Simulation summary

Crystal; Space group; Case; Functional; Remark; Result; lab value
Hf2Ni4Si4Zr; Immm; aluminum in an interstitial position; r2SCAN meta-GGA; with the framework broken; E_bind (single Al interstitial) -3.19 eV; -
Cr7Ho8O32W; I222; -; r²SCAN+U; -; V/N 13 Å³/atom; -
C4Ta3Zr; R-3m; -; r2SCAN meta-GGA; -; bulk elastic modulus 311 GPa; -
Mg3Te4Zn; P-43m; (110) facet; HSE06, as a correction to r²SCAN+rVV10; -; "ionisation energy calculated with HSE06 6.19 eV; HSE06 electron affinity of the most stable surface 3.38 eV"; -
indium(II) oxide; I4/mmm; -; derived from HSE06, and from the study of doping limits (r²SCAN, against HSE06's band edges); -; width of the Fermi-level window between the doping limits 2.43 eV; -
CoSn; P6/mmm; (20-21) surface; r2SCAN meta-GGA; -; γ_surf 1.2 J/m2; -
NbSiY; P4/nmm; -; r²SCAN+rVV10; -; "maximum local moment m_max 0.22 μ_B; magnetisation μ0M 0.13 T; magnitude of the spin polarisation P at the Fermi energy 29 %; magnetic energy difference ΔE = E_other − EFM (lowest-energy other order) 8 meV per magnetic atom"; -
CeCuIn; P-62m; (30-31) facet; r2SCAN meta-GGA; -; γ_surf 1.1 J/m2; -
strontium; Fm-3m; -; r²SCAN+rVV10; -; V/N 56 Å³/atom; volume 56.32 Å³/atom (diffraction)
Mn2O5Sc; Cmcm; -; r2SCAN meta-GGA; -; formation energy -2.6 eV per atom; -
GeO5SnSr; P-1; -; r2SCAN meta-GGA; -; V/N 14 Å³/atom; -
B2Cu2SSe3; C2; -; r2SCAN meta-GGA; -; "electron density-of-states effective mass 0.46 mₑ; density of states effective mass of holes mdh 0.67 mₑ; minimum energy separation to the next conduction band for states near the CBM 0.91 eV; electron effective mass in the lightest direction 0.37 mₑ; heaviest principal electron mass 0.72 mₑ; absolute CBM offset between spin channels 0.00 eV"; -
Hf3Sn; P42/n; -; r²SCAN+rVV10, harmonic; -; "min ω_opt(Γ) (r2SCAN, < 0 if imaginary) -39 cm^-1; frequency of the top phonon branch at Γ at the r2SCAN level, ignoring LO-TO splitting 216 cm^-1; minimum r2SCAN phonon frequency at cell-doubling zone-boundary points (negative if imaginary) -35 cm^-1; largest imaginary phonon frequency (r2SCAN, given as negative, 0 if none) -39 cm^-1; ω_max (r2SCAN) 216 cm^-1"; -
Ga2Mo; P6222; (11-20) facet; r2SCAN meta-GGA; -; γ_surf 1.4 J/m2; -
SrAl2O4; P21; start: r²SCAN; GW (G₀W₀@r²SCAN); -; calculated bandgap energy 7.3 eV; band gap 6.5 eV
As4GeTe7; P-3m1; (0001) facet; r²SCAN+D4; -; γ_surf 0.1 J/m2; -
In2STe2; Cc; -; r²SCAN+rVV10; -; net magnetic moment μ 0.0 μB per atom; -
Ca24O36Ru5V; P-3; -; r2SCAN meta-GGA; the magnetic order is undecided; "maximum local moment m_max 1.14 μ_B; magnetisation μ0M 0.04 T; magnetic energy difference ΔE = E_other − EFM (lowest-energy other order) -9 meV per magnetic atom"; -
MoNbW2; Immm; hydrogen in an interstitial position; r2SCAN meta-GGA; -; "E_bind (single H interstitial) -0.31 eV; relaxation volume of one H interstitial 2.9 Å^3; net cell magnetic moment change ΔM for one added H atom 0.00 μ_B"; -
C18Rh17SiV36; P-6m2; -; r2SCAN meta-GGA; -; net magnetic moment μ 0.0 μB per atom; -
Cu3Sc2Si; P63/mmc; (10-10) facet; r2SCAN meta-GGA; on (10−10), next to Cu and Sc; H2 dissociated-state energy with the fragments next to each other (r2SCAN meta-GGA) -2.15 eV; -
BiCd7Hg8O16; C2/m; (130) facet; r2SCAN meta-GGA; -; γ_surf 0.4 J/m2; -
GeSe4Zn2; I-42m; (100) facet; r²SCAN+rVV10; -; γ_surf 0.5 J/m2; -
AlNd4Se3; I4/mmm; -; r²SCAN+rVV10; -; formation energy -1.7 eV per atom; -